Simulation summary

MgIrGa (Fdd2) by r2SCAN meta-GGA → theoretical density 10.66 g/cm³, decomposition energy (negative if stable) 54 meV/atom, cohesive energy (E_coh) 4.35 eV/atom, total density of states (TDOS) at E_F 0.10 per eV per atom
RbAlAs2S5 (C2) by r²SCAN+rVV10 → theoretical density 2.88 g/cm³, decomposition energy (negative if stable) 19 meV/atom, cohesive energy (E_coh) 3.66 eV/atom
NpPd2 (Fd-3m) by DFT (PBE) → formation energy -0.33 eV/atom
NaRhHg3 (Pm-3m) by r2SCAN meta-GGA → magnetic moment per atom 0.00 μ_B/atom
LaScSi (I4/mmm) by r2SCAN meta-GGA → cell volume per atom 25.7 A^3/atom
CI2La2 (P2/m, no. 10) by r²SCAN+rVV10 → formation energy -1.15 eV/atom
Ag2Ca (Imma, no. 74) by r2SCAN meta-GGA → cell volume per atom 23.0 A^3/atom [experiment: volume = 23.05 Å³/atom (diffraction)]
B4Mo2Ta (Immm, no. 71) by r2SCAN meta-GGA → shear modulus of elasticity 215 GPa, Young's modulus 528 GPa
CuF4Na (P21/c, no. 14) by r2SCAN meta-GGA → formation energy -2.15 eV/atom
CSi2ThTi2 (P4/mmm, no. 123) by r2SCAN meta-GGA → formation energy -0.85 eV/atom
Hg3RuSc2 (P4/mmm, no. 123) by r2SCAN meta-GGA → formation energy -0.39 eV/atom
BiF5 (P4/nbm, no. 125) by r²SCAN+rVV10 → formation energy -1.76 eV/atom
O3SbTl (Fd-3m, no. 227) by HSE06 hybrid DFT → theoretical minimum direct band gap 1.30 eV
Br7CdMnW (C2221, no. 20) by r²SCAN+U+rVV10 → magnetic moment per atom 0.00 μ_B/atom
Co5Y4 (C2/m, no. 12) by DFT (PBE) → largest atom-resolved magnetic moment 1.48 μ_B, magnetization 0.00 T, magnitude of the spin polarisation P at the Fermi energy 0.0 %, magnetic energy difference ΔE = E_other − E_FM (lowest-energy other order) -3 meV per magnetic atom
B3ReTa2 (Cmcm, no. 63) by DFT (PBE) → shear modulus of elasticity 188 GPa, Young's modulus 469 GPa
GeTeZr (P4/nmm, no. 129), compare: elements by DFT (PBEsol) → V_0 (PBEsol) 21.05 A^3/atom, PBEsol formation energy -0.875 eV/atom [experiment: volume = 21.42 Å³/atom (diffraction)]
Li3Mg2O6Ru (C2/m, no. 12) by r2SCAN meta-GGA → magnetic moment per atom 0.00 μ_B/atom
AsCoSb (P21/c, no. 14) by DFT (PBE) → cell volume per atom 17.9 A^3/atom
Al2Fe3Th (P6/mmm, no. 191) by r2SCAN meta-GGA → magnetic moment per atom 0.00 μ_B/atom
Ca2I6Pb (R-3, no. 148) by r²SCAN+rVV10 → magnetic moment per atom 0.00 μ_B/atom
Fe2O6Sr (P-31m, no. 162) by r2SCAN meta-GGA → magnetic moment per atom 0.00 μ_B/atom
alpha-BLiO2 by evGW0 from r²SCAN → smallest direct gap from eigenvalue self-consistent GW0 9.56 eV [experiment: optical gap = 7.56 eV (vacuum-UV transmission cutoff)]
CsFe2O16P5 (Pc, no. 7) by r²SCAN+U → bulk modulus 51 GPa
Au3KS2 (P63mc, no. 186) by HSEsol → cell volume per atom 27.9 A^3/atom
CoCuO6Y2 (R-3, no. 148) by r²SCAN+rVV10 → theoretical density 6.34 g/cm³, decomposition energy (negative if stable) 48 meV/atom, cohesive energy (E_coh) 5.96 eV/atom
AlOCl (Pca21) by HSE06+D3 → theoretical minimum direct band gap 5.69 eV, theoretical density 2.38 g/cm³, decomposition energy (negative if stable) 63 meV/atom [experiment: AlOCl (Pmmn): density = 2.6 g/cm³ (powder, X-ray density, X-ray diffraction)]
BiCaCu (P63/mmc, no. 194) by r2SCAN meta-GGA → cell volume per atom 24.8 A^3/atom
AsKMn4Te3 (Cmcm, no. 63) by r²SCAN+rVV10 → largest atom-resolved magnetic moment 4.02 μ_B, magnetization 0.00 T, magnetic energy difference ΔE = E_other − E_FM (lowest-energy other order) -390 meV per magnetic atom
KO6Si2V (C2/c, no. 15) by r²SCAN+U → magnetic moment per atom 0.20 μ_B/atom
TmCrO4 (I41/amd) by r²SCAN+U (remark: 4f moments left out) → magnetic moment per atom 0.17 μ_B/atom
Cr5MnO16 (P-1, no. 2), element: Li by r²SCAN+U → average Li insertion potential 4.71 V, gravimetric capacity when filled with Li 46 mAh/g